Calculated properties

PBE+U run on tetragonal Sr2CaHf2O7 (I4mm) finished: hole mass (harmonic mean over directions) = 1.392 m_e
PBE run on tetragonal NbSF2 (P4/mmm), ε_biax = -4.5% in the (001) plane finished: density of states within about 0.2 eV of the Fermi level = 0.382 states/eV per atom, mean Fermi velocity = 5.769 10⁵ m/s
r2SCAN run on SnGeSi4 (Cm), +1.6% uniaxial strain along [100] finished: longest distance from Si to its first shell of neighbours = 2.621 Å, mean transverse strain = -0.286 %
PET-OMat-S+D3(BJ) (machine-learned potential) run on cubic cesium titanium(IV) chloride (Cs2TiCl6) (Fm-3m), strained +2.25% in shear between [110] and [001] finished: energy relative to the unstrained cell = 0.334 meV/atom, shear stress = 0.160 GPa
PBEsol run on TiSn3S6Se2 (Cm) finished: lattice constant a = 12.36 Å, lattice constant b = 7.509 Å, lattice constant c = 7.181 Å, density = 4.511 g/cm³, mean distance to the nearest neighbour = 2.504 Å, β of the conventional cell = 123.6 °
PBEsol run on tetragonal W4VN5 (I4/m) finished: density = 14.34 g/cm³, mean distance to the nearest neighbour = 2.102 Å, lattice constant a = 6.854 Å, lattice constant c = 4.222 Å, mean distance from the W site to its 6 nearest neighbours = 2.185 Å
PBEsol run on orthorhombic ordered Ge0.25Si0.75O2 (Cmmm) (remark: without LO-TO splitting) finished: highest zone-center phonon frequency = 903 cm⁻¹
PBEsol run on TiSi2-type RuAl2, uniaxially strained by -2% along [100] finished: calculated band gap = 0.00 eV [expt.: unstrained RuAl2 (Fddd): band gap 0.3 eV (polycrystal, 95% dense, Arrhenius fit of resistivity above 500 K)]
PBE run on hexagonal ordered Ge1.5Si1.5N4 (P-6) finished: volume = 11.6 Å³ per atom
PBEsol run on hexagonal zinc monoselenide, ε_biax = -1% in the (0001) plane finished: lattice constant a = 3.934 Å, lattice constant c = 6.570 Å, density = 5.443 g/cm³, mean distance to the nearest neighbour = 2.425 Å, shortest distance from Zn to its first shell of neighbours = 2.425 Å, longest distance from Zn to its first shell of neighbours = 2.437 Å [expt.: unstrained ZnSe (hexagonal, P63mc): a = 3.996, c = 6.54 Å; unstrained ZnSe (wurtzite, P63mc): density 5.26 g/cm³ (300 K)]
PBE run on rhombohedral Cu3TeS3Cl (R3m), ε_biax = +0.5% in the (11-20) plane finished: strain normal to the (11-20) plane = -0.404 %
r2SCAN run on monoclinic ordered PbSe0.6Te0.4 (C2/m), ε_biax = -2.4% in the (0001) plane finished: longest distance from Te to its first shell of neighbours = 3.221 Å, strain normal to the (0001) plane = 2.491 %
PET-OMat-S (machine-learned potential) run on trigonal Sn2S2SeTe (P3m1) (remark: doubtful: it includes the strain energy of another functional's geometry) finished: formation energy = -0.24 eV per atom
PBE run on orthorhombic bismuth orthotantalate (BiTaO4) (Cmmm) finished: volume = 14.5 Å³ per atom [expt.: BiTaO4 (Pnna): volume 13.72 Å³/atom (diffraction)]
HSE06@PBE run on tetragonal hafnium(IV) silicate (HfSiO4) (I-4m2) finished: calculated band gap = 5.84 eV [expt.: HfSiO4 (amorphous): band gap 6.0 eV]
Stillinger-Weber (force field) run on HgZn3S4 (P-4m2), -2.4% biaxial strain in the (001) plane finished: volume = 20.6 Å³ per atom
rev-vdW-DF2 run on MnBi2Se2Te2 (R3m), +2% biaxial strain in the (0001) plane finished: lattice constant a = 4.279 Å, lattice constant c = 38.70 Å, density = 7.192 g/cm³, mean distance to the nearest neighbour = 2.907 Å, shortest distance from Te to its first shell of neighbours = 2.941 Å, longest distance from Te to its first shell of neighbours = 3.261 Å
PET-MAD-S 1.6 (machine-learned potential) run on monoclinic ordered Ga0.5Al0.5Sb (Cm) finished: formation energy = -0.24 eV per atom
GW (G0W0@PBE) run on CdI2-type MgI2 (P-3m1) finished: calculated smallest direct gap = 5.287 eV
SevenNet-l3i5 (machine-learned potential) run on InGa5As5Sb (P3m1), +2.4% biaxial strain in the (0001) plane finished: energy relative to the unstrained cell = 8.641 meV/atom, mean in-plane stress, positive in tension = 2.135 GPa
PET-OMAD-S (machine-learned potential) run on NbMoSi4 (Cmme) finished: volume = 13.8 Å³ per atom
PET-MAD-S 1.6 (machine-learned potential) run on tetragonal Pb3Sn2ZnTe6 (P4mm) finished: formation energy = -0.36 eV per atom
PBE run on tetragonal ordered MgS0.25Te0.75 (P-4m2) finished: shear modulus (Hill average) = 13.58 GPa, Young's modulus (Hill average) = 36.42 GPa, elastic constant C11 = 61.83 GPa, elastic constant C12 = 23.00 GPa, elastic constant C13 = 32.72 GPa
AM05 run on Mg14SnSb (Amm2), +2.4% biaxial strain in the (001) plane, other dimensions held finished: density of states within about 0.4 eV of the Fermi level = 0.407 states/eV per atom